ZnSb3O8 (Immm), pH: 7 by a Pourbaix diagram (r²SCAN, with tabulated energies of ions and oxides) -> Gibbs free energy relative to the stable Pourbaix phases at 1.23 V and pH 7 0.13 eV/atom, dissolved plus gaseous atom fraction on an O- and H-free basis (pH = 7, E = 1.23 V) 25 %, Pilling–Bedworth ratio for the O-containing solids formed at pH 7 and 1.23 V 0.7
cubic ordered BeSe0.25S0.75 (P-43m, No. 215), temperature: 300 by r²SCAN+rVV10 -> lattice thermal conductivity along the c axis at 300 K (BTE, r2SCAN) 73.95 W m⁻¹ K⁻¹
rhombohedral Po3Te2 (R-3m, No. 166) by rev-vdW-DF2 -> calculated VBM–CBM gap 0.00 eV
monoclinic TiSn3O8 (Pc, No. 7), carriers: electrons by HSE -> HSE06 conduction-band effective mass in the light-mass direction 0.27 m_0, maximum eigenvalue of the electron effective mass tensor at the HSE06 level 8.56 m_0, assured m*_DOS,e (HSE06) 0.58 m_0, n-type Fermi surface complexity factor N_v*K* from HSE06 1.5, assured electron complexity factor (HSE06) 1.5, HSE06 minimum direct CB1–CB2 splitting near the CBM 0.64 eV
cubic Ba2BiZnO6 (Fm-3m, No. 225) by r²SCAN -> formation energy from the elements -1.90 eV/atom
rhombohedral CuZr2N3 (R-3m, No. 166) by r²SCANh -> calculated VBM–CBM gap 2.28 eV
theta-aluminium oxide, temperature: 300, grain: 1 by HSE -> phonon thermal conductivity along c at 300 K from Boltzmann transport calculations with the HSE06 hybrid functional 33.91 W m⁻¹ K⁻¹ [experimental value: Al2O3 (corundum, R-3c): thermal conductivity = 0.33 W/(cm K), or 33 W/(m K) (along c, 298 K)]
orthorhombic Fe2MoO6 (Pbcn, No. 60) by r²SCAN+U (remark: without LO-TO splitting) -> maximum zone-center phonon frequency (no LO-TO splitting) 812 cm⁻¹
monoclinic MnTi2O5 (Cc, No. 9) by r²SCAN+U -> mass per unit volume 4.37 g/cm3, energy relative to the most stable decomposition products 32 meV atom⁻¹
monoclinic YMnNbO6 (Cm, No. 8) by r²SCAN (remark: without LO-TO splitting) -> maximum zone-center phonon frequency (no LO-TO splitting) 806 cm⁻¹
monoclinic Li2ScAlS4 (C2, No. 5) by r²SCAN (remark: without LO-TO splitting) -> maximum zone-center phonon frequency (no LO-TO splitting) 402 cm⁻¹
tetragonal mercury(II) fluoride (P42/mnm, No. 136) by r²SCAN -> mass per unit volume 7.91 g/cm3, cohesive energy of the solid 2.30 eV/atom [experimental value: HgF2 (Fm-3m): cohesive energy = 2.25 eV per atom (heats of formation)]